DFT results

AlFeO3 (Amm2) was studied in mBEEF (remark: not the ground state; doubtful), where its cell volume per atom equals 10.8 Å³ per atom. When AlFeO3 (Pna21) is measured, the volume is 9.85 Å³/atom (298 K, diffraction). TlAlPAs (Cm) was studied in LDA, where its cell volume per atom equals 24.2 Å³ per atom. Hf2ZrSe4Te2 (P3m1) (at 2 GPa) was studied in r2SCAN+rVV10, where its cell volume per atom equals 25.7 Å³ per atom. Within r²SCAN, Sr2Pt2In (Immm) is found to have a cell volume per atom of 25.2 Å³ per atom. Experiment gives Sr2Pt2In (C2/c) a volume of 24.86 Å³/atom (diffraction).